Zr3GeSn2 (Cm) | MACE-MPA-0 (machine-learned potential) | cell volume per atom: 21.9 A^3/atom
MnPt3O8 (C2/m), -0.75% biaxial strain in the (001) plane | MACE-MPA-0 (machine-learned potential) | cell volume per atom: 11.1 A^3/atom
CdMgS2 (P-6m2) | rVV10 | cell volume per atom: 26.9 A^3/atom
Cs6ZnSnTe6 (Cm) | DFT (PBEsol) | cell volume per atom: 47.4 A^3/atom
fluorite-type LaH2, +1.5% uniaxial strain along [001] | PET-OMAD-S (machine-learned potential) | cell volume per atom: 14.6 A^3/atom [measured: unstrained LaH2 (Fm-3m): volume 15.00 Å³/atom (diffraction)]
HfCrN2 (P-3m1) | DFT (PBEsol) | cell volume per atom: 10.3 A^3/atom
ordered Sn0.5Si0.5O2 (P2), -0.75% uniaxial strain along [010] | DFT (PBE) | cell volume per atom: 15.4 A^3/atom
Li3AsO4 (Pmn21) | RPBE | cell volume per atom: 11.6 A^3/atom